Simulation summary

Crystal & Space group & System & Functional & Remark & Result & measured \\
\hline
Rh3In5GaTe & Fmm2 & - & r2SCAN & - & bulk modulus B$_{0}$ 104 GPa & - \\
orthorhombic VAgRb$_{2}$Te$_{4}$ & No. 70 & - & HSE06 & - & calculated minimum vertical gap between the valence and conduction bands 1.08 eV; calculated E$_{g}$ (with SOC) 0.97 eV & - \\
tetragonal GaBe$_{2}$PN$_{4}$ & No. 82 & - & DD-r2SCANH with spin-orbit coupling & - & calculated E$_{gap}$ 6.04 eV & - \\
WO3 & P-3c1 & - & r2SCAN & - & bulk modulus B$_{0}$ 133 GPa & WO3 (P21/c): bulk modulus 27 GPa \\
(0001)-oriented rhombohedral Ru$_{2}$Ba$_{5}$O$_{9}$I$_{2}$ surface & No. 166 & - & r2SCAN+rVV10 & - & γ$_{surf}$ 0.14 J/m^2 & - \\
tetragonal Co$_{2}$ZrSi$_{2}$ & No. 129 & - & r2SCAN & - & net magnetization 0.00 μ_B/atom & - \\
(230)-oriented monoclinic SnZn$_{2}$SiN$_{4}$ surface & No. 7 & - & r2SCAN & may be polar & γ$_{surf}$ 1.89 J/m^2 & - \\
trigonal Nb$_{2}$Ti$_{3}$KN$_{6}$ & No. 164 & - & r2SCAN & - & density 5.68 g cm⁻³; ΔE vs. competing phases 86 meV/atom; atomization energy per atom 6.14 eV atom⁻¹; electronic DOS g(E$_{F}$) 0.38 per eV per atom & - \\
(001)-oriented orthorhombic PtBa$_{2}$H$_{4}$ surface & No. 57 & - & r2SCAN & - & γ$_{surf}$ 0.41 J/m^2 & - \\
LiSc2Ti2N5 & P41 & element: Cu & HSE06 & - & average binding energy of interstitial Cu -3.37 eV; volumetric strain ΔV/V$_{0}$ due to filling with Cu 10.7 %; calculated E$_{g}$ after Cu filling 0.00 eV & - \\
tetragonal Ti$_{2}$Sr$_{3}$O$_{7}$ & No. 123 & - & HSE06 & - & calculated E$_{gap}$ 3.27 eV & Ti2Sr3O7 (I4/mmm): band gap 3.44 eV (powder, 295 K, diffuse reflectance) \\
(011)-oriented orthorhombic Be$_{8}$BCl$_{3}$F$_{16}$ surface & No. 44 & - & r2SCAN & - & γ$_{surf}$ 0.50 J/m^2 & - \\
trigonal CrYTeO$_{6}$ & No. 163 & - & r2SCAN & - & bulk modulus B$_{0}$ 162 GPa & - \\
trigonal Zr$_{5}$Sc$_{4}$C$_{8}$ & No. 164 & - & r2SCAN & - & enthalpy of formation -0.81 eV atom⁻¹ & - \\
Fe2Pt6Be & Fm-3m & - & r2SCAN & - & enthalpy of formation -0.19 eV atom⁻¹ & - \\
orthorhombic SnO & No. 29 & - & HSE06 & - & calculated minimum vertical gap between the valence and conduction bands 2.77 eV & SnO (P4/nmm): smallest direct gap 2.27 eV \\